Simulation summary

Within DFT (r2SCAN), Ni<sub>3</sub>Y (R-3m, No. 166) is found to have a calculated E<sub>g</sub> of 0.00 eV.
Mn<sub>3</sub>Na<sub>2</sub>Cl<sub>8</sub> (R-3m, No. 166) (spins parallel) was studied in hybrid DFT (HSE06), where its calculated E<sub>g</sub> equals 4.75 eV.
Within evGW@r2SCAN, LiRbGeF<sub>6</sub> (P312, No. 149) is found to have a calculated E<sub>g</sub> of 12.48 eV.
Ba2Ag6In (P-3m1) was studied in HISS, where its calculated E<sub>g</sub> equals 0.00 eV.
ZnPb<sub>4</sub>Se<sub>4</sub>Te (Cm, No. 8) (on the lattice of Pb4SnSe4Te) was studied in LAK, where its calculated E<sub>g</sub> equals 1.22 eV.
Within PBE0@PBE, InF3 (R-3c) (+0.75% biaxial strain in the (0001) plane) is found to have a calculated E<sub>g</sub> of 7.09 eV. Experiment gives unstrained InF3 (R-3c) a band gap of 8.2 eV.
Si (R-3m) was studied in WC, where its calculated E<sub>g</sub> equals 0.00 eV. Measurements on Si (Fd-3m) find a band gap of 1.11 eV (300 K).
ZrNi2Hg3 (P6/mmm) was studied in hybrid DFT (HSE06), where its calculated E<sub>g</sub> equals 0.00 eV.
TiSSe (Cm, No. 8) was studied in BEEF-vdW, where its calculated E<sub>g</sub> equals 0.00 eV.
NbAlPb<sub>2</sub>O<sub>6</sub> (Fm-3m, No. 225) (+2.4% uniaxial strain along [110]) was studied in DD-RSH-CAM, where its calculated E<sub>g</sub> equals 4.34 eV.
CuSc<sub>3</sub>SiS<sub>7</sub> (P6<sub>3</sub>, No. 173) (+1.12% shear strain between [1-100] and [11-20]) was studied in hybrid DFT (HSE06), where its calculated E<sub>g</sub> equals 2.60 eV.
C<sub>6</sub>H<sub>4</sub>INO (P2<sub>1</sub>, No. 4) was studied in HSE06+D3(BJ), where its calculated E<sub>g</sub> equals 2.06 eV.
Sn<sub>3</sub>U (Pm-3m, No. 221) was studied in DFT (r2SCAN) (remark: not the ground state), where its calculated E<sub>g</sub> equals 0.00 eV. Measurements on Sn3U (Pm-3m) find a band gap of 0 eV (a metal, no gap).
Within hybrid DFT (HSE06), orthorhombic TiCdO<sub>3</sub> (Pnma, No. 62) is found to have a calculated E<sub>g</sub> of 3.70 eV. In experiments on it, the band gap is 2.8 eV (powder, diffuse reflectance).
CuSrSeF (P4/nmm, No. 129) was studied in GW (G₀W₀@r2SCAN), where its calculated E<sub>g</sub> equals 2.43 eV. Experimentally, CuSrSeF (P4/nmm) has an optical gap of 2.8 eV (at an unstated temperature, by optical transmission, on a film).
Within hybrid DFT (HSE06), BiCu<sub>2</sub>TlCl<sub>6</sub> (R-3, No. 148) is found to have a calculated E<sub>g</sub> of 3.42 eV.
Within HISS, rhombohedral Bi<sub>2</sub>Te<sub>3</sub> (R-3m, No. 166) (+2.4% uniaxial strain along [0001]) is found to have a calculated E<sub>g</sub> of 1.13 eV. Experimentally, unstrained Bi2Te3 (R-3m) has a band gap of 0.13 eV (298 K).
Co<sub>6</sub>Ru (C2/m, No. 12) was studied in DFT (r2SCAN), where its calculated E<sub>g</sub> equals 0.00 eV.
Within evGW0@PBEsol, YKCs<sub>2</sub>Br<sub>6</sub> (Fm-3m, No. 225) is found to have a calculated E<sub>g</sub> of 6.81 eV.
Within HSE06+D3(BJ), C<sub>10</sub>H<sub>8</sub>N<sub>2</sub>Se<sub>2</sub> (P2<sub>1</sub>/c, No. 14) (on the lattice of C10H8N2S2) is found to have a calculated E<sub>g</sub> of 3.13 eV.
Pd<sub>3</sub>Sb<sub>2</sub> (Ibam, No. 72) was studied in DFT (r2SCAN), where its calculated E<sub>g</sub> equals 0.00 eV.
Within hybrid DFT (HSE06), L10 CuAu (P4/mmm, No. 123) (-4.5% biaxial strain in the (100) plane, other dimensions held) is found to have a calculated E<sub>g</sub> of 0.00 eV.
Within DD-RSH-CAM, C<sub>22</sub>H<sub>14</sub>N<sub>2</sub> (P2<sub>1</sub>/c, No. 14) (at 1 GPa) is found to have a calculated E<sub>g</sub> of 3.53 eV.
Within DFT (PBEsol), AuUSb<sub>2</sub> (P4/nmm, No. 129) (+1% biaxial strain in the (001) plane) is found to have a calculated E<sub>g</sub> of 0.00 eV.